1. tetragonal Hf4Ni3P8 (P-4m2, tetragonal), same cell size and shape as Ti4Ni3P8: DFT-PBE average nearest-neighbor distance ⟨d_NN⟩ 2.380 Å, average Hf-site bond length (first coordination sphere) 2.694 Å
2. hexagonal HfSiC2 (P63mc, hexagonal): MACE-MPA-0 (machine-learned potential) (remark: doubtful: it relaxed to a cell whose proportions differ from the given one's by over 8%) volume 13 Å³/atom
3. rhombohedral AlInO3 (R-3c, rhombohedral): DFT-PBE volume 10 Å³/atom
4. NaCrSi2O6 pyroxene: PBE+U maximum site-projected spin moment 2.920 Bohr magnetons [experimental value: ordered moment = 2.3 μB (for Cr)]
5. monoclinic InScO3 (Cm, monoclinic), same cell size and shape as InGaO3: DFT-PBEsol average nearest-neighbor distance ⟨d_NN⟩ 1.997 Å, average Sc-site bond length (first coordination sphere) 2.027 Å
6. phenacite-type Ge3N4, (0001) in-plane biaxial strain of -4.5%, no out-of-plane cell relaxation: DFT-PBEsol average nearest-neighbor distance ⟨d_NN⟩ 1.796 Å, shortest Ge–neighbor distance in the first coordination shell 1.788 Å, longest center-to-vertex distance in the Ge coordination polyhedron 1.813 Å
7. TiTaAlC (P-3m1): DFT-PBEsol formation energy -0.7 eV per atom
8. orthorhombic NbTi3Si4 (Pmmm, orthorhombic): PET-OMAD-S (machine-learned potential) lowest zone-center optical phonon frequency (negative if imaginary) -34.68 cm⁻¹
9. FeB-type HfSi (Pnma), +2.4% biaxial strain in the (100) plane: DFT-PBEsol density of states within about 0.2 eV of the Fermi energy 0.229 states/eV per atom, mean in-plane normal stress in the tension-positive convention 6.469 GPa
10. ErNbS4 (I-4m2): DFT-r2SCAN (remark: doubtful: it includes the strain energy of another functional's geometry) formation energy -1.4 eV per atom
11. La5ScO9 (P3m1): SevenNet-l3i5 (machine-learned potential) (remark: without LO-TO splitting) highest-frequency Γ mode without LO–TO splitting 615 cm⁻¹
12. ScGa2AlO6 (P-6m2): DFT-PBEsol formation energy -2.5 eV per atom
13. beta-pyrochlore CsW2O6, +1% (001) biaxial strain: DFT (LDA) (remark: doubtful: the average over energy may be far from the value at the Fermi level itself, and can even change the other way) density of states within about 0.4 eV of the Fermi energy 0.503 states/eV per atom
14. fluorite-type SnO2 (Fm-3m): DFT-PBE volume 11 Å³/atom [experimental value: SnO2 (P42/mnm): volume = 11.97 Å³/atom (diffraction)]
15. orthorhombic ErMn2As2 (Cmcm, orthorhombic): DFT-PBE volume 20 Å³/atom
16. orthorhombic WMo (Cmme, orthorhombic): DFT-PBE longest center-to-vertex distance in the Mo coordination polyhedron 2.747 Å
17. WC-type NbN: DFT-PBE density of states within about 0.2 eV of the Fermi energy 0.113 states/eV per atom
18. cubic SrTiO3 (Pm-3m, cubic), +0.75% (001) biaxial strain: DFT (LDA) m_e* 0.52 m_0 [experimental value: SrTiO3 (Pm-3m): electron mass = 1.8 mₑ (roughly, a density-of-states mass, at light doping, below 9 K, from the electronic specific heat, on Nb-doped single crystals)]
19. hexagonal BN (P-6m2, hexagonal), +1.6% (0001) biaxial strain: rev-vdW-DF2 volume 9 Å³/atom [experimental value: unstrained BN (F-43m): volume = 5.91 Å³/atom (diffraction)]
20. monoclinic AlB5As6 (Pm, monoclinic), (100) in-plane biaxial strain of +3%, no out-of-plane cell relaxation: rev-vdW-DF2 strain energy 23.70 meV/atom, mean in-plane normal stress in the tension-positive convention 7.724 GPa
21. hexagonal CrTi6C4Zr (P-6m2, hexagonal): DFT-PBE volume 13 Å³/atom
22. tetragonal Pt6InBi (P4/mmm, tetragonal), [001] axis strained uniaxially by +0.75%: DFT-PBE lattice parameter a 4.090 Å, unit-cell edge length c 8.286 Å, density ρ 17.90 g/cm3, average nearest-neighbor distance ⟨d_NN⟩ 2.868 Å, shortest Bi–neighbor distance in the first coordination shell 2.892 Å, longest center-to-vertex distance in the Bi coordination polyhedron 2.964 Å
23. hexagonal PdS2 (P63/mmc, hexagonal): r2SCAN+rVV10 (remark: doubtful: it includes the strain energy of another functional's geometry) formation energy 0.0 eV per atom [experimental value: PdS2 (Pbca): formation enthalpy = -18.7 kcal/mol (298 K)]
24. B2 VRu (Pm-3m, cubic): DFT-PBEsol single-crystal elastic constant C44 109.0 GPa